SmZn$_{2}$Ge$_{2}$ [No. 139], on the lattice of SmAg2Ge2; DFT (PBEsol); total magnetic moment per atom: 1.20 μB/atom
MgP$_{2}$ [No. 64]; DFT (PBEsol); polycrystalline shear modulus in the Voigt-Reuss-Hill approximation: 41.47 GPa; Young's modulus (Voigt–Reuss–Hill average): 103.2 GPa; Poisson's ratio (Hill): 0.245; polycrystalline longitudinal sound velocity: 6.882 km/s; transverse wave speed c$_{T}$ in a polycrystalline solid: 4.000 km/s
Pd$_{5}$Ni$_{4}$ [No. 71], +2% uniaxial strain along [100]; DFT (PBEsol); total magnetic moment per atom: 0.50 μB/atom
C$_{4}$H$_{4}$N$_{8}$O$_{2}$ [No. 14], at 3 GPa; HSE06+D3(BJ); average volume per atom: 8.9 Å³ per atom [expt.: C4H4N8O2 (P21/c) at ambient pressure: volume = 10.03 Å³/atom (153 K, diffraction)]